Computed values

Cs₂ScCoBr₆ in P-3m1 by DFT-r2SCAN → lattice constant a 7.717 Å, lattice constant c 6.204 Å
SrZrAs₂O₈ in C2/m by DFT-HSE06 → lattice constant a 8.579 Å, lattice constant b 5.595 Å, lattice constant c 7.624 Å, density 4.145 g/cm³, β of the conventional cell 91.25 °
Ba₂CuPoO₆ in Fm-3m by DFT-r2SCAN → lattice constant a 8.260 Å
CaMo₂O₄ in Imma by DFT-HSE06 → lattice constant a 6.814 Å, lattice constant c 7.330 Å
Nb₆IrSn in Pm-3, zinc atom occupying a tin lattice site, on 1 of 4 sublattice sites by DFT-r2SCAN → lattice constant a 5.200 Å, mean distance from the doped site to its 12 nearest neighbours 2.886 Å, change in volume per atom -1.065 %
FrAlGe in P4/nmm by DFT-r2SCAN → lattice constant a 4.344 Å, lattice constant c 10.12 Å
Pb6SnS7 in R-3, Bi substituting for S (next to 6 Pb), 1 in 28 by DFT-r2SCAN → lattice constant a 11.18 Å, lattice constant c 10.36 Å, mean distance from the doped site to its 6 nearest neighbours 3.098 Å, change in volume per atom 1.120 %
AsSeCl in P3m1 by r2SCAN+D3(BJ) → lattice constant a 3.700 Å, lattice constant c 6.040 Å, density 4.391 g/cm³, mean distance to the nearest neighbour 2.626 Å, mean spacing of the layers 6.040 Å
AgCuCdSiS4 in I-4, Sb substituting for Cd, 1 in 4 by DFT-r2SCAN → lattice constant a 5.691 Å, lattice constant c 10.30 Å, mean distance from the doped site to its 4 nearest neighbours 2.698 Å, change in volume per atom 1.443 %
C15 Laves phase TaV₂, lithium atom occupying a vanadium lattice site, on 1 of 16 sublattice sites by DFT-r2SCAN → lattice constant a 7.097 Å, mean distance from the doped site to its 6 nearest neighbours 2.521 Å, change in volume per atom -0.206 %
tetragonal Pt₃Al in P4/mbm by DFT-r2SCAN → lattice constant a 5.480 Å, lattice constant c 7.857 Å [experiment: a = 5.465, c = 7.804 Å (GaPt3 type, powder XRD with LaB6 standard)]
LiZnPO₄ in I-4, germanium atom occupying a phosphorus lattice site, on 1 of 5 sublattice sites by DFT-r2SCAN → lattice constant a 4.710 Å, lattice constant c 7.601 Å, mean distance from the doped site to its 4 nearest neighbours 1.752 Å, change in volume per atom 2.381 %